Computed values

* ordered Ba0.5Ca0.5ZnCd (space group P-3m1): GGA-PBEsol bulk modulus 37 GPa
* In2AlBaGe (space group Imm2): PET-OMat-S (machine-learned potential) bulk modulus 39 GPa
* ordered YAgTe0.5S0.5Se (space group Cm): GGA-PBEsol bulk modulus 58 GPa
* ZrLi2RbKTe4 (space group P2): PET-OMAD-S (machine-learned potential) bulk modulus 15 GPa
* SnSi5C6 (space group C222): PET-OMAD-S (machine-learned potential) bulk modulus 199 GPa
* zinc-blende MgSe (space group F-43m): GGA-PBEsol bulk modulus 48 GPa; vs measured: MgSe (Fm-3m): bulk modulus 62.8 GPa (powder, energy-dispersive X-ray diffraction under pressure)
* MgPdSrBa (space group R3m): PET-OMat-S (machine-learned potential) bulk modulus 24 GPa
* PtSnHfSe6 (space group R3): PET-OMat-S+D3(BJ) (machine-learned potential) bulk modulus 41 GPa